With PBE+D3(BJ), we obtain for Na₂O in #62 (uniaxial strain ∥ [100]: +3%) (remark: doubtful) a hole eff. mass (directional harmonic avg.) of 1.102 mₑ. Calculations on CdMnSeTe in R3m with revTPSS (remark: not the ground state) yield a calculated energy band gap of 0.6 eV. Calculations on Ga₂AlB₃N₆ in #38 with rVV10 yield a calculated direct band gap of 2.562 eV. With PBEsol+U, we obtain for MnZnS2 in Cm (remark: doubtful) a hole eff. mass (directional harmonic avg.) of 0.670 mₑ. With DFT-PBEsol, we obtain for MnAu₂ in #139 (+3% biaxial (001) strain at constant perpendicular cell length) an average nearest-neighbor distance ⟨d_NN⟩ of 2.809 Å and a shortest Mn–neighbor distance in the first coordination shell of 2.811 Å. Calculations on ordered Cd₀.₅Zn₀.₅SnO₃ in #146 (-0.8% equibiaxial strain in (0001)) with DFT-PBE yield a lattice parameter a of 5.434 Å, a lattice constant c of 14.81 Å, a crystal density of 6.723 g cm⁻³, an average nearest-neighbor distance ⟨d_NN⟩ of 2.081 Å, a shortest Zn–neighbor distance in the first coordination shell of 2.070 Å and a first-shell Zn bond distance (max.) of 2.070 Å. With DFT (LDA), we obtain for NiFe in #59 (+2% biaxial (001) strain at constant perpendicular cell length) a net magnetization of 1.6 μB per atom. When unstrained Fe0.5Ni0.5 (alloy, Fm-3m) is measured, the saturation moment per atom is 1.65 μB (magnetisation). With PBE+D3(BJ), we obtain for ScAsSe₂Te in #160 (at the lattice parameters of ScSbSe₂Te) an average nearest-neighbor distance ⟨d_NN⟩ of 2.764 Å and an avg. NN distance at the As site (6 neighbors) of 2.798 Å. With DFT-PBE, we obtain for WCrGe₂Si₂ in #38 (+2% equibiaxial strain in (001)) a lattice parameter a of 4.662 Å, a b-axis length of 4.665 Å, a lattice constant c of 7.895 Å, a crystal density of 8.458 g cm⁻³, an average nearest-neighbor distance ⟨d_NN⟩ of 2.588 Å and a shortest W–neighbor distance in the first coordination shell of 2.642 Å. Calculations on Cs₂TiCl₃Br₃ in #160 (1.5 GPa) with DFT-PBE yield a volume of 30 Å^3/atom. Calculations on Co4Al13Si4 in F-43m with DFT-PBE yield a volume of 15 Å^3/atom. Calculations on HfSiC₂ in #156 with DFT-PBE yield a K_0 of 168 GPa. Calculations on MgZrO3 in I4/mcm with DFT-PBE yield a crystal density of 4.286 g cm⁻³, an average nearest-neighbor distance ⟨d_NN⟩ of 2.122 Å, a lattice parameter a of 5.622 Å, a lattice constant c of 8.018 Å and an avg. NN distance at the Zr site (6 neighbors) of 2.077 Å. With DFT-r2SCAN, we obtain for LaNiSi in #109 a volume of 20 Å^3/atom. Calculations on ScSb₃Se₂Te₄ in #160 with PET-OMat-S+D3(BJ) (machine-learned potential) yield a volume of 29 Å^3/atom. With SevenNet-0 (machine-learned potential), we obtain for MoFeB in #69 (+1% equibiaxial strain in (001)) a volume of 11 Å^3/atom.